Computed values

Formula	Symmetry	Case	Functional	Remark	Formation energy [eV/atom]	measured
MnLa2CaO6	R-3, No. 148	-	PBEsol	-	-2.94	-
ZnSn2PbS4	Pmm2, No. 25	-	LDA	-	-0.50	-
AuPtO2	P2/m, No. 10	-	MACE-MPA-0 (machine-learned potential)	-	-0.32	-
ZnSrO2	R-3m, No. 166	-	MACE-MPA-0 (machine-learned potential)	-	-2.12	-
Mo2TaSi2C5	P3m1, No. 156	-	r²SCAN	-	0.08	-
Zn2HgPbSe4	P3m1, No. 156	-	HSE06	-	-0.56	-
Zr3As4	I-43d, No. 220	-	PBEsol	-	-1.01	-
BiSnCu	Fddd, No. 70	-	PBEsol	-	0.09	-
Bi2PS2	C2/m, No. 12	-	r²SCAN	-	-0.25	-
C26H12Se8	P-1, No. 2	-	r²SCAN+D3(BJ)	-	0.18	-
InPd	C2/m, No. 12	-	MACE-MPA-0 (machine-learned potential)	-	-0.51	InPd (Pm-3m): formation enthalpy -122.8 kJ/mol (powder, 320 K, liquid-tin solution calorimetry)
TaRh	Pm-3m	-	HSE06	doubtful: it includes the strain energy of another functional's geometry	-0.34	-
Ga2SnGeO7	Cm	-	MACE-MPA-0 (machine-learned potential)	-	-1.83	-
IrTi	Pmma, No. 51	-	rVV10	-	-0.86	-
AuAg3	Pmm2	-	PET-OMAD-S (machine-learned potential)	-	-0.03	-
Y3B	R-3m, No. 166	-	SG4	-	0.11	-
Ir2SrBa3O9	P-3m1, No. 164	-	r²SCAN	-	-2.08	-
AgPt2Sc3	P4/mmm, No. 123	-	mBEEF	-	-1.05	-
ordered K0.5Li0.5Sn2Cl5	I422, No. 97	-	optB88-vdW	-	-1.45	-
InZr6Hf	Amm2, No. 38	-	N12	doubtful: it includes the strain energy of another functional's geometry	-0.10	-
C6H12Cl2HgN4Te3	P-1, No. 2	-	BEEF-vdW	doubtful: it includes the strain energy of another functional's geometry	-0.04	-
SnCd4O5	I4, No. 79	-	SOGGA	-	-1.05	-
NbCo2Ag	Fm-3m	-	LAK	-	0.48	-
HfSnPt2S8	C2/m	C2/m order with 33% unlike pairs	PET-OMAD-S+D3(BJ) (machine-learned potential)	-	-0.79	-